Simulation summary

* ScAlTaVO8 (space group I-4): PBEsol+U (remark: doubtful: it includes the strain energy of another functional's geometry) ΔH_mix relative to Sc2TaVO8 (I-4) and Al2TaVO8 (I-4) 67.68 meV per atom
* In2GaAsSb2 (space group Pmn2_1, orthorhombic), neutral vacant indium site (next to 3 As and 1 Sb), 24-atom cell, chemical potentials of the pure elements: SCAN (remark: doubtful: it includes the strain energy of another functional's geometry) ΔEf 3.0 eV
* TiRuO4 (space group P-421m), neutral O vacancy (next to 2 Ru and 1 Ti), 24-atom cell, from the pure elements: DFT-PBE ΔEf 3.6 eV
* CsAgF3 perovskite (space group I4/mcm, tetragonal): TPSS density of electronic states g(E) within roughly 0.4 eV on either side of the Fermi level 0.247 states/eV per atom
* ordered ZnSn0.5Ge0.5S3 (space group R3, rhombohedral): DFT-PBE average volume per atom 20 Å^3/atom
* Ge3Si3N8 (space group R-3m), Bi substituting for Si (4-fold site), 1 in 6: DFT-PBE computed max. energy gap near EF 0.429 eV, computed electronic gap between occupied and empty levels 0.000 eV
* ScIn3Al2N6 (space group P3m1), neutral In vacancy (site 3 of 3), 36-atom cell, from the pure elements: MACE-MPA-0+D3(BJ) (machine-learned potential) ΔEf 5.8 eV
* wurtzite aluminum arsenide (space group P6_3mc, hexagonal), (11-20) facet, 12.0 Å thick: DFT-PBEsol ionisation energy 5.4 eV; vs lab value: AlAs (F-43m): ionisation energy 6 eV
* Ge2SiC (space group P3m1, trigonal), (11-20) facet, 3.5 Å thick: DFT-PBEsol ionisation energy 4.8 eV
* rhombohedral sodium niobate (space group R3c, rhombohedral): DFT-HSE06 computed max. energy gap near EF 4.083 eV, computed electronic gap between occupied and empty levels 4.083 eV; vs lab value: NaNbO3 (Pbcm): optical gap 3.5 eV (at an unstated temperature, by electron energy-loss spectroscopy, on a polycrystal)
* SnSiC2 (space group P63mc): DFT-PBE unit cell dimension a 3.346 angstrom, cell length c 11.02 angstrom
* CoNiCu (space group I4mm, tetragonal), neutral antisite nickel on the cobalt sublattice, periodic cell with 27 atoms: DFT-PBEsol average outward movement of the atoms coordinating the defect site 0.006 angstrom, largest displacement of a host atom 0.027 angstrom
* Y2PtZn (space group P4/mmm), (110) surface, 5.0 Å film: DFT-PBE density of electronic states g(E) within roughly 0.2 eV on either side of the Fermi level 0.951 states/eV per atom
* InTe (space group I4/mcm), (101) surface, 8.1 Å film: DFT-PBEsol surface formation energy 0.4 J/m2
* Cu2GaAlO4 (space group P-3m1), (11-20) surface, 4.4 Å film: DFT-PBEsol (remark: doubtful: it includes the strain energy of another functional's geometry) surface formation energy 1.6 J/m2
* HfTiSe4 (space group P21/m), (010) surface, 7.7 Å film: DFT-r2SCAN electron affinity (EA) 5.2 eV
* HgGeSb2 (space group R3m), S substituting for Sb (next to 3 Ge and 1 Hg), 1 in 14: DFT-PBEsol unit cell dimension a 4.575 angstrom, cell length c 21.62 angstrom, average bond length at the dopant site (4 nearest neighbors) 2.854 angstrom, ΔV/V (per-atom volumes) -1.299 %
* GeSi3C3Sn (space group P3m1), (11-20) surface, 5.0 Å film: DFT-r2SCAN (remark: doubtful) density of electronic states g(E) within roughly 0.2 eV on either side of the Fermi level 0.262 states/eV per atom
* ordered In0.5Ga0.5As0.875P0.125 (space group Pm, monoclinic): revTPSS (remark: doubtful: it includes the strain energy of another functional's geometry) ΔH_mix relative to InGaAs2 (Amm2) and InGaP2 (Amm2) 3.443 meV per atom
* B1 gallium nitride: SevenNet-0 (machine-learned potential) average volume per atom 10 Å^3/atom; vs lab value: GaN (P63mc): volume 11.52 Å³/atom (diffraction)
* zirconium germanate (space group C2/m, monoclinic), (100) facet, 16.9 Å thick: DFT-PBEsol ionisation energy 6.8 eV
* TaVRu2 (space group P4/mmm), (110) surface, 4.1 Å film: DFT-PBEsol density of electronic states g(E) within roughly 0.2 eV on either side of the Fermi level 1.255 states/eV per atom
* Sr3In (space group Fm-3m, cubic): PBE+D3(BJ)+SOC (remark: doubtful: it includes the strain energy of another functional's geometry) formation energy per atom -0.2 eV/atom
* ordered MgS0.75Te0.25 (space group Pm, monoclinic): DFT-PBEsol (remark: doubtful) direction-averaged hole mass mh (harmonic mean) 0.662 m0